Simulation summary

hybrid DFT (HSE06) gives BaWF6 (space group R-3m) (remark: doubtful: a missing or small moment may come from starting with too little spin, or none) a calculated E_g^dir of 1.650 eV.
As measured, unstrained GeCu2O4 (I41/amd) has an ordered moment of 0.89 μB (for Cu, 2 K, neutron powder diffraction). hybrid DFT (HSE06) predicts that GeCu2O4 (space group Fddd) (+2% biaxial strain in the (110) plane) has a calculated E_g^dir of 3.675 eV, a maximum local spin moment of 0.760 μB, a total energy per atom referenced to zero strain of 4.359 meV atom⁻¹ and an average of the two in-plane principal stresses (tension taken as positive) of 3.139 GPa.
As measured, AgInO2 (3-layer polytype, R-3m) has a smallest direct gap of 3.0 eV (powder, diffuse reflectance). hybrid DFT (HSE06) predicts that 2H delafossite AgInO2 has a calculated E_g^dir of 2.538 eV.
evGW@r²SCAN predicts that Rb2NaLiSe2 (space group P-4m2) (constrained to the Rb2NaLiS2 lattice) has a calculated E_g^dir of 5.120 eV.
hybrid DFT (HSE06) predicts that GaVO4 (space group P2/c) has a calculated E_g^dir of 2.914 eV.
HSE12 predicts that ZnMoN2 (space group P6_3/mmc) (ε_biax = +1% in the (0001) plane, all other strains zero) has a calculated E_g^dir of 2.605 eV.
hybrid DFT (HSE06) predicts that CuAgGa2Br8 (space group C2) (at p = 3 GPa) has a calculated E_g^dir of 3.461 eV.
B1WC predicts that beta-MoSi2 (space group P6_222) has a calculated E_g^dir of 1.296 eV.
HSE12s gives LiYPdGe (space group F-43m) (constrained to the LiYPdSn lattice) a calculated E_g^dir of 0.756 eV.
GW (G0W0 from r²SCAN) gives Mg5CdZn2O8 (space group P4/mmm) (at p = 10 GPa) a calculated E_g^dir of 5.319 eV.
mTASK predicts that CsGaSe2-mC16 (space group C2/c) (constrained to the CsAlSe2 lattice) has a calculated E_g^dir of 4.039 eV.
hybrid DFT (HSE06) gives SnCdS2 (space group R-3m) a calculated E_g^dir of 1.208 eV.
DFT-PBEsol gives MgGaAlSeSTe2 (space group P1) a calculated E_g^dir of 1.925 eV.
In experiments on WMoSe4 (alloy, P63/mmc), the smallest direct gap is 1.56 eV (optical absorption at room temperature). GFN1-xTB (tight binding) gives WMoSe4 (space group Cm) (remark: doubtful: it relaxed to a cell whose proportions differ from the given one's by over 8%) a calculated E_g^dir of 1.458 eV.
hybrid DFT (HSE06) gives K2HgSnSe4 (space group I-42m) (+1.5% biaxial strain in the (001) plane) a calculated E_g^dir of 2.461 eV, a total energy per atom referenced to zero strain of 1.753 meV atom⁻¹ and an average of the two in-plane principal stresses (tension taken as positive) of 0.611 GPa.
hybrid DFT (HSE06) predicts that Li6YLuAs4 (space group C2/m) has a calculated E_g^dir of 0.653 eV.